MACE-MPA-0 (machine-learned potential) gives monoclinic NiFe4 (space group #12) a bulk modulus of 182 GPa. When Fe0.8Ni0.2 (alloy, ε (hcp), P63/mmc) is measured, the bulk modulus is 171.8 GPa (high-pressure phase, extrapolated to zero pressure, diamond-anvil XRD).
SevenNet-l3i5 (machine-learned potential) gives monoclinic ordered Mg0.5Zn0.5GeO3 (space group #15) a bulk modulus of 59 GPa.
PET-OMAD-S (machine-learned potential) gives SnSi3C4 (space group P-43m) a bulk modulus of 191 GPa.
MACE-MPA-0 (machine-learned potential) gives trigonal Ga4In2Au3 (space group #164) a bulk modulus of 61 GPa.
PET-MAD-S 1.6 (machine-learned potential) predicts that In5PAs2Sb2 (space group R3m) has a bulk modulus of 51 GPa.
PBEsol gives tetragonal ordered Mg0.2Cd0.8Te (space group #119) a bulk modulus of 40 GPa.
optB88-vdW predicts that cubic AgAl3 (space group #221) has a bulk modulus of 71 GPa.
PBE predicts that triclinic Ga5AlAs4Sb2 (space group #1) has a bulk modulus of 55 GPa.
MACE-MPA-0 (machine-learned potential) predicts that rhombohedral ordered SnS1.25Se0.75 (space group #160) has a bulk modulus of 35 GPa.
vdW-DF2 predicts that cubic perovskite calcium tin oxide (space group #221) has a bulk modulus of 126 GPa. Measurements on CaSnO3 (Pnma) find a bulk modulus of 167.2 GPa (powder, ultrasonic interferometry).
PET-OMat-S (machine-learned potential) predicts that monoclinic Au4Pd (space group #12) has a bulk modulus of 142 GPa.
PBEsol predicts that orthorhombic SnGeSi4 (space group #44) has a bulk modulus of 77 GPa.